Lu2YLaO6 in R32, #155
functional: SevenNet-0 (machine-learned potential)
softest optical mode frequency at q = 0 (negative if unstable): -169.1 cm-1

WTiO4 in Cmmm
functional: LDA
largest W–ligand distance in the first coordination shell: 2.000 angstrom

ScKO2 in R-3m, #166
functional: PBE
a-axis length: 3.248 angstrom
unit-cell parameter c: 18.48 angstrom
crystal density: 3.424 g/cm³
mean nearest-neighbor separation: 2.311 angstrom
shortest K–neighbor distance in the first coordination shell: 2.732 angstrom
largest K–ligand distance in the first coordination shell: 2.732 angstrom
lab value: a = 3.22, c = 18.3 Å (α-NaFeO2 type, powder), density 3.46 g/cm³ (α-NaFeO2 type, powder)

ordered Ge1.5Si1.5N4 in C2, #5, +3.6% uniaxial strain along [100]
functional: PET-OMat-S (machine-learned potential)
volume: 10.9 A^3/atom

ordered Sn0.5Ge0.5O2 in Pnc2, #30, -1.5% biaxial strain in the (001) plane
functional: PBEsol
volume: 10.4 A^3/atom

PbSnO3 in P4mm
functional: PBE
volume: 14.3 A^3/atom
lab value: PbSnO3 (Fd-3m): volume 15.39 Å³/atom (diffraction)

ordered CdS0.25Se0.5Te0.25 in P3m1, #156, P3m1 order with 30% unlike pairs
functional: PW91
remark: doubtful: it includes the strain energy of another functional's geometry
energy relative to the P3m1 ordering with 40% unlike pairs: 0.086 meV atom⁻¹

HfZr2SiO8 in P-4m2
functional: PBEsol
effective mass of electrons: 0.40 m_e

ordered Cd0.75Hg0.25Te in P3m1, #156, +0.5% biaxial strain in the (0001) plane
functional: PBEsol
a-axis length: 4.614 angstrom
unit-cell parameter c: 29.98 angstrom
crystal density: 6.298 g/cm³
mean nearest-neighbor separation: 2.820 angstrom
shortest Te–neighbor distance in the first coordination shell: 2.819 angstrom
largest Te–ligand distance in the first coordination shell: 2.829 angstrom

BiSn3Sb5Te12, two-dimensional structure
functional: PBE0@PBE
computed energy band gap: 1.48 eV

Sr3BAsO3 in P6_3/mmc, #194, on the lattice of Ba3BAsO3
functional: PBE
mean nearest-neighbor separation: 2.152 angstrom
average first-shell bond length around the Sr site: 2.721 angstrom

GeBiSb3S7 in P3m1, #156
functional: HSE06@PBE
computed lowest direct bandgap: 0.768 eV

TiSi2O6 in C222, #21, on the lattice of GeSi2O6
functional: HSEsol
computed lowest direct bandgap: 6.377 eV

rock-salt indium arsenide
functional: PBEsol
density of states within about 0.2 eV of the Fermi energy: 0.555 states/eV per atom
mean Fermi velocity ⟨v_F⟩: 8.497 10⁵ m/s
arithmetic mean of the Voigt and Reuss shear moduli: 30.58 GPa
isotropic Young's modulus in the Voigt–Reuss–Hill (VRH) scheme: 80.56 GPa
elastic stiffness constant C11: 158.1 GPa
elastic stiffness constant C12: 31.09 GPa
lab value: InAs (F-43m): shear modulus 28 GPa, Young's modulus 74 GPa

ordered PbZr0.5Ti0.5O3 in I4mm, #107
functional: PBE
computed energy band gap: 2.39 eV

B20 cobalt monosilicide in P2_13, #198, -1% biaxial strain in the (001) plane
functional: GFN1-xTB (tight binding)
volume: 11.4 A^3/atom

AlIn2P2Sb in P3m1, #156
functional: PBEsol
volume: 26.4 A^3/atom

Cu2InRbO4 in Amm2, #38
functional: PBE+D3
formation enthalpy: -0.72 eV/atom

TiAl3-type InPd3, started as I4/mmm (form 2)
functional: r2SCAN
transverse acoustic velocity v_T in polycrystalline form: 2.062 km s⁻¹
elastic Debye temperature θ_D: 274.6 K

Al2B3N4P in R3m, #160
functional: PBE+D3(BJ)
a-axis length: 2.687 angstrom
unit-cell parameter c: 42.44 angstrom
crystal density: 3.255 g/cm³
mean nearest-neighbor separation: 1.697 angstrom

Nb4HfC2N3 in R3m, #160, at 8 GPa
functional: BLYP
computed energy band gap: 0.00 eV

ordered Ba0.5Sr0.5ZrO3 in P4/mmm, #123, +1.6% uniaxial strain along [100], other dimensions held
functional: PBEsol
remark: doubtful
hole conductivity effective mass (directional harmonic mean): 1.251 m_e

zinc-blende germanium carbide
functional: GFN1-xTB (tight binding)
effective mass of electrons: 0.36 m_e

MoNbCN in P3m1, #156
functional: PBE
remark: doubtful: it includes the strain energy of another functional's geometry
formation enthalpy: -0.53 eV/atom